Computed values

La2MgPd4Zn3 [P-4m2] by DFT-r2SCAN => atomic volume 20 Å^3/atom
Rb3HoY2Se6 [C2/m] by r2SCAN+rVV10 => atomic volume 30 Å^3/atom
Cs2TiSe3 [C2/m] by r2SCAN+rVV10 => atomic volume 38 Å^3/atom
YbNiC2 [Amm2] by DFT-r2SCAN => atomic volume 12 Å^3/atom
WOF3 [P212121] by r2SCAN+U => atomic volume 13 Å^3/atom
Sr2Ni2In3 [C2/m] by DFT-r2SCAN => atomic volume 24 Å^3/atom
CoPt2O6 [P-31m] by r2SCAN+U => atomic volume 11 Å^3/atom
K3RhCl6 [P21/c] by r2SCAN+rVV10 => atomic volume 26 Å^3/atom
C10H7ClN4 [P-1] by r2SCAN+rVV10 => atomic volume 10 Å^3/atom; vs experiment: volume = 10.65 Å³/atom (293 K, diffraction)
NaCu2AsS4 [I-42m] by DFT-r2SCAN => atomic volume 20 Å^3/atom
Ba2IrSnN [P4/mmm] by r2SCAN+rVV10 => atomic volume 27 Å^3/atom
YCo2RuC [P4/mmm] by DFT-r2SCAN => atomic volume 13 Å^3/atom
La2MgBi4 [P-4m2] by r2SCAN+rVV10 => atomic volume 33 Å^3/atom
LaFeGa4 [Cmcm] by DFT-r2SCAN => atomic volume 19 Å^3/atom
NaSrVS4 [P21/m] by DFT-r2SCAN => atomic volume 24 Å^3/atom
FePd2 [I4/mmm] by DFT-r2SCAN => atomic volume 14 Å^3/atom
Y5Ag2In4 [Pbam] by DFT-r2SCAN => atomic volume 25 Å^3/atom
KBaInAs2 [C2/m] by r2SCAN+rVV10 => atomic volume 34 Å^3/atom
monoclinic thulium nickelate by r2SCAN+U => atomic volume 10 Å^3/atom; vs experiment: volume = 10.44 Å³/atom (diffraction)
ordered W0.5Mo0.5Ni2 [Pmmm] by DFT-r2SCAN => atomic volume 12 Å^3/atom
LiPb2PdO6 [P21/c] by DFT-r2SCAN => atomic volume 12 Å^3/atom
Sc6WBi2 [P-62m] by DFT-r2SCAN => atomic volume 24 Å^3/atom
Nb2AuN [Cmcm] by DFT-r2SCAN => atomic volume 14 Å^3/atom
Sr3LuRhO6 [R-3c] by DFT-r2SCAN => atomic volume 14 Å^3/atom
Ru2NbIn [P4/mmm] by DFT-r2SCAN => atomic volume 16 Å^3/atom
Cu4Au3Al [Immm] by DFT-r2SCAN => atomic volume 14 Å^3/atom
ZrO2 [Pnma] by DFT-r2SCAN => atomic volume 13 Å^3/atom; vs experiment: ZrO2 (P21/c): volume = 11.72 Å³/atom (diffraction)
SrPdAgSb2 [I-4m2] by r2SCAN+rVV10 => atomic volume 24 Å^3/atom
Sr3InO [C2/m] by r2SCAN+rVV10 => atomic volume 32 Å^3/atom
LaPd2P [Cmcm] by DFT-r2SCAN => atomic volume 20 Å^3/atom
RbWO(P2O7) [P21/c] by r2SCAN+U => atomic volume 15 Å^3/atom
Fe2ZnAl [Cmmm] by DFT-r2SCAN => atomic volume 13 Å^3/atom